First-principles data

Formula; Symmetry; Theory; Shear modulus [GPa]; Modulus of elasticity [GPa]; observed
Hf6NiBi2; P-62m, no. 189; DFT-r2SCAN; 66; 168; -
Mg3CdS4; P-43m, no. 215; DFT-r2SCAN; 20; 54; -
Sr4SnO6; R-3c, no. 167; DFT-r2SCAN; 53; 134; -
CdBeSe2; I-42d; r2SCAN+rVV10; 29; 77; -
pyrochlore Tb2Ti2O7; -; DFT-r2SCAN; 112; 284; -
DySbTe3; R3m, no. 160; r2SCAN+rVV10; 21; 51; -
MnCoSn4; I4/m, no. 87; DFT-r2SCAN; 40; 102; -
Sr4GaSn3; Amm2; DFT-r2SCAN; 27; 64; -
Gd2Zr2O7 pyrochlore; -; DFT-r2SCAN; 95; 242; shear modulus 92 GPa (ultrasonic pulse-echo), Young's modulus 236 GPa (ultrasonic pulse-echo)
Ho3Pt7Ge4; C2/m, no. 12; DFT-r2SCAN; 57; 153; -
HoNiIn5; P4/mmm, no. 123; r2SCAN+rVV10; 31; 81; -
Mg3MnTe4; I-42m, no. 121; DFT-r2SCAN; 13; 36; -
Fe6CoSi; P4/mmm, no. 123; DFT-r2SCAN; 88; 227; -
K4Fe2O5; P21/c; DFT-r2SCAN; 27; 69; -
BaSi; Cmcm, no. 63; r2SCAN+rVV10; 21; 52; -
Li3Sr3Ni4N4; Immm; DFT (LDA); 40; 105; -